Calculated properties

Au2Ag [P63/mmc]; LDA (remark: doubtful: it includes the strain energy of another functional's geometry); energy of formation: 0.04 eV/atom
PdSi [Pm-3m], at 1.5 GPa; r2SCAN (remark: without LO-TO splitting); top optical phonon: 150 cm-1
Li8CoO6 [P63cm]; PBE; largest spin moment on one atom: 2.985 μB
CdI2-type HfS2; HSE06@PBE; calculated band gap: 1.73 eV; vs measured: band gap = 1.9 eV
Sn2SiS4 [P21/c], +1.5% uniaxial strain along [010]; rev-vdW-DF2; longest distance from Sn to its first shell of neighbours: 2.839 Å; mean transverse strain: -0.429 %
KPS3 [C2/m]; PET-OMat-S (machine-learned potential); lowest optical phonon at the zone centre (negative if imaginary): 40.41 cm⁻¹
YGaN2 [I41/amd]; SevenNet-l3i5 (machine-learned potential); volume: 12.6 Å³/atom
GeO2 [Fm-3m]; r2SCAN; volume: 8.9 Å³/atom; vs measured: GeO2 (P42/mnm): volume = 9.21 Å³/atom (diffraction)
YW6P4Cl4 [P-1], -0.8% uniaxial strain along [010]; PET-MAD-S 1.6 (machine-learned potential); volume: 19.0 Å³/atom
InGa2Al2P5 [Imm2]; SevenNet-l3i5 (machine-learned potential); bulk modulus: 71 GPa
RuAsN [Pmn21]; PBEsol; volume: 12.3 Å³/atom
Ga6P5As [P3m1]; PET-OMat-S (machine-learned potential); energy of formation: -0.40 eV/atom
Li2MgNb2O7 [I4/mmm]; PBE; lowest optical phonon at the zone centre (negative if imaginary): -227.7 cm⁻¹
alpha-cristobalite SiO2, +1% uniaxial strain along [001]; Tersoff (force field); energy relative to the unstrained cell: 0.223 meV/atom; uniaxial stress, positive in tension: 0.477 GPa
ordered Zr0.5Ti0.5Si2 [C2/m], +0.8% biaxial strain in the (100) plane; PET-MAD-S 1.6 (machine-learned potential); volume: 15.6 Å³/atom
PbZrO3 [Amm2], -1.6% uniaxial strain along [100]; r2SCAN; mean electron mass: 0.36 m_e
β-Zr2N2S, -3% uniaxial strain along [1-100]; LDA (remark: without LO-TO splitting); top optical phonon: 638 cm-1
ordered GaAs0.75P0.25 [Pmm2]; PBEsol; calculated band gap: 0.72 eV; vs measured: GaAs0.75P0.25 (alloy, F-43m): band gap = 1.72 eV (film, photoluminescence)
MgPbSe2 [P3m1]; vdW-DF2 (remark: without LO-TO splitting); top optical phonon: 247 cm-1
double perovskite Ba2LuSbO6; MACE-MPA-0 (machine-learned potential); energy of formation: -2.87 eV/atom
Mg2TiGeO6 [R3]; PBE (remark: doubtful: the differences between the cells may be largely numerical noise or rounding); hole mass (harmonic mean over directions): 1.601 m_e
MgZnSi2N4 [Pc], +3.6% shear strain between [010] and [001]; PBE+D4; calculated smallest direct gap: 3.813 eV
HfPtSi [F-43m]; PET-OMat-S (machine-learned potential); energy of formation: -1.02 eV/atom
Mg2CdCaSe4 [Cm], +1% biaxial strain in the (001) plane; HSE06@PBE; calculated smallest direct gap: 2.740 eV